- β-potassium bismuth disulfide(112̄0) slab, film thickness 8.3 Å: DFT-PBE electron affinity (EA) 2.42 eV
- SrCaF4 [R-3m], (11-20) surface, 4.0 Å film: HSE06@PBE electron affinity (EA) 1.03 eV
- Ge2 Sc2 Se5 [P3̄m1, trigonal], 2D slab, 1 layer thick: DFT-HSE06 electron affinity (EA) 4.71 eV
- ordered In₀.₅Sc₀.₂₅Al₀.₂₅N(010) slab [Cm, monoclinic], film thickness 3.4 Å: HSEsol electron affinity (EA) 2.98 eV
- BeCdSn2P4 [I-4], (100) surface, 8.5 Å film: PBE+D3 electron affinity (EA) 3.81 eV
- ordered Cd₀.₅Hg₀.₅S₀.₅Te₀.₅(112̄0) slab [R3m, rhombohedral], film thickness 4.4 Å: DFT (LDA) electron affinity (EA) 3.85 eV
- Bi3 S3 Sb1 Te3, 2D slab: RPBE (remark: doubtful) electron affinity (EA) 4.76 eV
- 3R-MoSSe [R3m], sheet, 4 layers: PBE+D3(BJ) (remark: doubtful) electron affinity (EA) 5.72 eV
- orthorhombic barium cerium oxide(001) slab [Pnma, orthorhombic], film thickness 9.3 Å: DFT-PBEsol electron affinity (EA) 3.13 eV
- ordered InP₀.₄As₀.₂Sb₀.₄(112̄0) slab [R3m, rhombohedral], film thickness 8.7 Å: WC electron affinity (EA) 3.84 eV
- ordered Hf₀.₅Ti₀.₅O₂(100) slab [P4̄2₁m, tetragonal], film thickness 9.5 Å: DFT-HSE06 electron affinity (EA) 4.06 eV
- As1 Br2 K1 Sn2(112̄0) slab [P6̄m2, hexagonal], film thickness 8.3 Å: DFT-PBE electron affinity (EA) 3.50 eV
- rock-salt tin(II) selenide(001) slab, film thickness 11.9 Å: DFT-PBE electron affinity (EA) 3.79 eV [experiment: SnSe (orthorhombic (GeS-type, Pnma)): electron affinity 4.03 eV ((100) face, photoemission plus optical absorption)]
- Al2 N1 P1(112̄0) slab [R3m, rhombohedral], film thickness 6.9 Å: DFT-HSE06 electron affinity (EA) 3.59 eV
- hafnium(IV) selenide [P6₃/mmc, hexagonal], 2D slab, 4-layer stack: PBE+D3(BJ) electron affinity (EA) 5.64 eV
- In2SeS [R3m], sheet, 2 layers: DFT (LDA) (remark: doubtful) electron affinity (EA) 4.92 eV